Within DFT-HSE06, InGaAlP3 (P3m1, trigonal) (+1.5% biaxial strain parallel to (0001)) is found to have a computed band gap of 1.9 eV. NiCoO2 (R-3m) (+3.6% biaxial strain in the (0001) plane) was studied in HISS, where its computed band gap equals 0.0 eV. Within HSE12s, Cd2Hg3S3Se2 (Imm2, orthorhombic) (+2.4% biaxial strain in (001), no Poisson relaxation) is found to have a computed band gap of 0.8 eV. AgSn5 (Cmmm) was studied in WC, where its computed band gap equals 0.0 eV. In the lab, unstrained SiC (6H, P63mc) shows a band gap of 2.86 eV (300 K). Within DFT (LDA), 10H-silicon carbide (P3m1, trigonal) (+0.5% biaxial strain parallel to (10-10)) is found to have a computed band gap of 2.0 eV. Experiment gives InSb (zincblende, F-43m) a band gap of 0.18 eV (298 K). Within LDA (VWN), indium(III) antimonide (P4/nmm, tetragonal) is found to have a computed band gap of 0.0 eV. YMgNS (R-3m, rhombohedral) was studied in rVV10, where its computed band gap equals 1.8 eV. Ag2ZnSiTe4 (I-42m) was studied in B3PW91, where its computed band gap equals 1.2 eV. Within r2SCAN+rVV10, InGeCrF6 (P3) (-0.75% uniaxial strain along [11-20]) is found to have a computed band gap of 2.6 eV. Y4ZnGa3 (P4/mmm, tetragonal) was studied in HISS, where its computed band gap equals 0.0 eV. Within r2SCAN+rVV10, CdHg2In3Sb3O3 (Cm) is found to have a computed band gap of 0.4 eV. Within DFT-HSE06, TiTaWRh (F-43m) is found to have a computed band gap of 0.0 eV. MgV2Te4 (C2/m, monoclinic) was studied in rev-vdW-DF2, where its computed band gap equals 0.2 eV. Measurements on ZrO2 (tetragonal, P42/nmc) at ambient pressure find a band gap of 5.8 eV. t-zirconium dioxide (P = 20 GPa) was studied in DFT-r2SCAN, where its computed band gap equals 4.5 eV. Within DFT-HSE06, VPd2Cu (I4/mmm, tetragonal) is found to have a computed band gap of 0.0 eV. Ca2PtAu5Al4 (Cmmm) was studied in r2SCAN+D3(BJ)-ATM, where its computed band gap equals 0.0 eV. RbRhTe2 (P-3m1, trigonal) was studied in GW (G0W0 from r2SCAN), where its computed band gap equals 1.3 eV. In the lab, unstrained SrAlSi (phase not stated) shows a band gap of 0 eV (a metal, no gap). Within DFT-HSE06, SrAlSi (Cmcm, orthorhombic) (using the CaAlSi cell parameters) is found to have a computed band gap of 0.0 eV. Within DFT-HSE06, CdZnS2 (I-42d) is found to have a computed band gap of 2.6 eV. B19 TiAu (Pmma, orthorhombic) (+1.5% biaxial strain in (001), no Poisson relaxation) was studied in MS-PBEl, where its computed band gap equals 0.0 eV. Experiment gives MgMoO4 (C2/m) a band gap of 4.97 eV (single crystal, optical absorption edge). Within TM, wolframite-type magnesium molybdate is found to have a computed band gap of 2.5 eV. AgCuHfSe3 (Cmcm, orthorhombic) (using the InCuHfSe3 cell parameters) was studied in DFT (LDA), where its computed band gap equals 0.0 eV. Within DD-RSH-CAM+SOC, NaScRuH6 (F-43m, cubic) (using the NaYRuH6 cell parameters) is found to have a computed band gap of 4.4 eV. Within DFT-HSE06, Fe2SnSi (Immm, orthorhombic) is found to have a computed band gap of 0.0 eV. rubidium azide (R-3m, rhombohedral) (using the KN3 cell parameters) was studied in DFT-HSE06, where its computed band gap equals 5.4 eV. Measurements on ZrSe2 (1T, P-3m1) find a band gap of 1.1 eV. zirconium diselenide (P63/mmc, hexagonal) was studied in sX-LDA (remark: doubtful: the gap is so narrow that the bands may be crossed or inverted), where its computed band gap equals 0.1 eV. TaCr2Mn (F-43m, cubic) (+2.4% biaxial strain in (111), no Poisson relaxation) was studied in DFT-HSE06, where its computed band gap equals 0.0 eV. Within DFT-HSE06, BiSbTe3 (P21/m, monoclinic) is found to have a computed band gap of 0.8 eV. Within r2SCAN+rVV10, CuCrSe2 (R3m) (at 15 GPa) is found to have a computed band gap of 0.0 eV. pyrochlore scandium disilicate (-2% biaxial strain parallel to (111)) was studied in DFT-HSE06, where its computed band gap equals 5.6 eV. When MgSiO3 (enstatite, Pbca) is measured, the band gap is 8.8 eV (300 K, normal-incidence specular reflectance). Within GW (G0W0 from r2SCAN), magnesium metasilicate post-perovskite (Cmcm, orthorhombic) is found to have a computed band gap of 8.2 eV. In experiments on ZnO (P63mc), the band gap is 3.37 eV (powder, 10 K, photoluminescence). rock-salt ZnO (Fm-3m) was studied in DFT-PBEsol, where its computed band gap equals 0.9 eV.